Q: What does DFT (PBEsol) give for monoclinic Bi7O5F11 (space group C2)?
A: The lattice constant a is 13.431 Å, the lattice constant b is 5.556 Å and the lattice constant c is 9.166 Å.
Experimentally, Bi7O5F11 (C2) has a = 13.524, b = 5.529, c = 9.189 Å (293 K, powder X-ray diffraction, on the paper's own axes).